K$_4$CrAgAs$_2$ (Imm2) was studied in r²SCAN, where its magnetic moment equals 0.00 μB per atom.
Within r²SCAN, LiCaFeF$_6$ (P4$_2$nm) (remark: the magnetic order is undecided) is found to have a largest atomic moment of 4.04 μB, a magnetisation of 0.52 T and a lead of parallel spins over the best other order of 0.0 meV per magnetic atom.
Within r²SCAN, LiZn4As3 (R-3m) is found to have a formation energy of -0.34 eV per atom.
Within GW (G₀W₀@r2SCAN), cadmium disulfate (P2$_1$/c) (start: r²SCAN) is found to have a computed band gap of 7.97 eV.
Within r²SCAN, MgCuAl (Cmcm) is found to have a volume of 15.5 Å³ per atom.
Within r2SCAN+U, Ac$_4$NiMn$_2$PdO$_{12}$ (R$\bar{3}$) is found to have a density of 9.06 g/cm³ and an energy above competing phases of 26 meV/atom.
Within r2SCAN+rVV10, RbVSe2 (Fddd) is found to have a density of 4.04 g/cm³, an energy above competing phases of 64 meV/atom and a cohesive energy of 3.93 eV/atom.
Ni$_3$Ru$_2$Os$_2$O$_{12}$ (C2/m) was studied in GGA-PBE, where its formation energy equals -0.90 eV per atom.
Within r²SCAN, SrRhC$_2$ (Amm2) is found to have a formation energy of -0.16 eV per atom.
Within r2SCAN+rVV10, KCu2F6 (Ima2) is found to have a magnetic moment of 0.00 μB per atom.
Within r2SCAN+rVV10, As$_4$Te$_3$ (R$\bar{3}$m) is found to have a volume of 27.1 Å³ per atom.
Within r²SCAN, RbKO (P4/nmm) is found to have a volume of 23.0 Å³ per atom.
ZrCoBi (F$\bar{4}$3m) was studied in HSE06, where its computed band gap equals 1.33 eV.
Ca$_2$LaPb (P4/mmm) was studied in r²SCAN, where its density equals 5.31 g/cm³, its cohesive energy equals 3.15 eV/atom and its states at Fermi level equals 0.84 per eV per atom.
TiMo$_3$Sn (R3m) (spin polarization neglected) was studied in r²SCAN, where its density equals 9.15 g/cm³, its cohesive energy equals 5.03 eV/atom and its states at Fermi level equals 0.403 per eV per atom.
Within r²SCAN, B2 YIr is found to have a largest atomic moment of 0.22 μB, a magnetisation of 0.00 T, a size of the spin polarisation at Fermi level of 0.0 % and a lead of parallel spins over the best other order of -3 meV per magnetic atom.
lead(II) oxide (P$\bar{4}$2$_1$m) was studied in HSE06, where its computed band gap equals 2.65 eV. Measurements on PbO (tetragonal, P4/nmm) find a band gap of 1.9 eV (indirect).
Within HSE06, NiCrO$_3$ (R$\bar{3}$) is found to have a band gap by HSE06 of 1.87 eV.
cubic perovskite lead metagermanate was studied in HSE06, where its magnetic moment equals 0.00 μB per atom.
Within r2SCAN+U, sodium ferrite (I$\bar{4}$2d) is found to have a largest atomic moment of 3.70 μB, a magnetisation of 0.00 T and a lead of parallel spins over the best other order of -281 meV per magnetic atom. In the lab, NaFeO2 (R-3m) shows a saturation moment per atom of 1.25 μB (in a saturating field, pulsed-field magnetization to 25 T). In the lab, NaFeO2 (β, Pna21) shows an ordered moment of 4.2 μB (for Fe, 290 K).
Within r2SCAN+U, Sr2NiMoO6 (I4/m) is found to have a largest atomic moment of 1.70 μB, a magnetisation of 0.00 T and a lead of parallel spins over the best other order of -17 meV per magnetic atom. As measured, Sr2NiMoO6 (I4/m) has an ordered moment of 1.88 μB (for Ni, 20 K, neutron powder diffraction).
NiAsP (Cc) was studied in r²SCAN, where its density equals 5.63 g/cm³, its energy above competing phases equals 79 meV/atom and its cohesive energy equals 3.91 eV/atom.
Sr2TiReO6 (P4/mcc) was studied in r2SCAN+U, where its volume equals 12.2 Å³ per atom.
Within r2SCAN+rVV10, HgPt$_2$Te$_3$ (P$\bar{3}$m1) is found to have a density of 10.94 g/cm³, an energy above competing phases of -32 meV/atom, a cohesive energy of 3.81 eV/atom and a states at Fermi level of 0.20 per eV per atom.
Pb$_3$ZrF$_{10}$ (Pnma) was studied in PBE0, where its volume equals 14.8 Å³ per atom. Measurements on Pb3ZrF10 (Cmcm) find a volume of 14.49 Å³/atom (diffraction).
Within r²SCAN, CsAgH$_2$ (P4/mmm) is found to have a density of 4.16 g/cm³, an energy above competing phases of 28 meV/atom and a cohesive energy of 2.16 eV/atom.
MnInCl3 (R-3) was studied in r2SCAN+rVV10, where its volume equals 27.5 Å³ per atom.
Within r2SCAN+U, LiFe$_2$NbO$_6$ (Fdd2) is found to have a computed least direct gap of 1.90 eV.
manganese(II) oxide (P3) was studied in r2SCAN+U, where its volume equals 13.3 Å³ per atom. In the lab, MnO (Fm-3m) shows a volume of 11.02 Å³/atom (diffraction).
RbVI$_3$ (P6$_3$/mmc) was studied in r2SCAN+U, where its magnetic moment equals 0.00 μB per atom.
Within r2SCAN+rVV10, MgAl$_2$SnAs$_4$ (I$\bar{4}$) is found to have a volume of 24.8 Å³ per atom.
Within r²SCAN, Ba2CaHgO4 (P4/mmm) is found to have a density of 5.66 g/cm³, an energy above competing phases of 130 meV/atom and a cohesive energy of 4.50 eV/atom.